TaV3O8 (R-3) / r²SCAN+SOC / magnetization M 0.33 μ_B/atom
Mn3PdNi4 (I4/mmm) / r²SCAN / electronic DOS in a window of about ±0.2 eV centered on the Fermi energy 0.624 states/eV per atom / spin polarization around the Fermi energy -18.51 % / maximum site-projected spin moment 3.786 μB
Pb2CSn (Ama2), (001) in-plane biaxial strain of +1.5%, no out-of-plane cell relaxation / GGA-PBEsol / electronic DOS in a window of about ±0.2 eV centered on the Fermi energy 0.339 states/eV per atom / energy relative to the unstrained structure 3.287 meV/atom / mean in-plane stress (negative in compression) 1.530 GPa
TiAu4 (I4/m), uniaxial strain ε = +3% along [110] / AM05 / electronic DOS in a window of about ±0.2 eV centered on the Fermi energy 0.604 states/eV per atom
ZnTiN2 (P3m1) / DD-r²SCANH / calculated electronic band gap 1.96 eV
Ta2CoMo6 (C2/m) / HSE12s / electronic DOS in a window of about ±0.2 eV centered on the Fermi energy 0.529 states/eV per atom / spin polarization around the Fermi energy 12.15 % / maximum site-projected spin moment 2.239 μB
Hf (Im-3m) / BEEF-vdW (remark: doubtful: the cell is unstable against strain in DFT) / elastic constant C11 77.46 GPa / elastic constant C12 118.6 GPa / elastic constant C44 56.84 GPa
MgIn2HfO6 (R-3) / TPSS / formation energy from the elements -2.38 eV atom⁻¹
Pt8SeS7 (P1), +0.8% uniaxial strain along [010] / r²SCAN / energy relative to the unstrained structure 0.468 meV/atom / σ (uniaxial, tension positive) 1.108 GPa
SnO (Pmn21) / optB88-vdW (remark: doubtful: it relaxed to a cell whose proportions differ from the given one's by over 8%) / volume per atom 19.1 A^3/atom [experimental value: SnO (P4/nmm): volume 17.48 Å³/atom (diffraction)]
PdPt2 (C2/m) / r²SCAN / volume per atom 15.2 A^3/atom
L12 Ni3Sn (Pm-3m) / HSE (remark: doubtful: the average over energy may be far from the value at the Fermi level itself, and can even change the other way) / electronic DOS in a window of about ±0.2 eV centered on the Fermi energy 0.364 states/eV per atom
V5Ge3 (P63/mcm), (0001) in-plane biaxial strain of +3%, no out-of-plane cell relaxation / r²SCAN (remark: doubtful) / nearest-neighbor distance averaged over all atoms 2.526 Å / minimum distance from Ge to its nearest neighbors 2.544 Å / longest Ge–X distance (X = first-shell neighbor) 3.006 Å
Pt5Ag (P4/mmm), under biaxial strain of +0.8% in the (100) plane / HSE / calculated electronic band gap 0.00 eV
Cd5SSeTe3 (R3m), lattice parameters set to Hg5SSeTe3 values / GGA-PBEsol (remark: doubtful: the gap is so narrow that the bands may be crossed or inverted) / calculated electronic band gap 0.09 eV
Li4SnSiS6 (P1), uniaxial strain ε = +3% along [100] / PBEsol+D3 / volume per atom 20.2 A^3/atom